| compound | symmetry | theory | volume [Å³ per atom] | observed |
|---|---|---|---|---|
| titanium dioxide | No. 137 | PBEsol | 9.7 | TiO2 (P42/mnm): volume = 10.41 Å³/atom (diffraction) |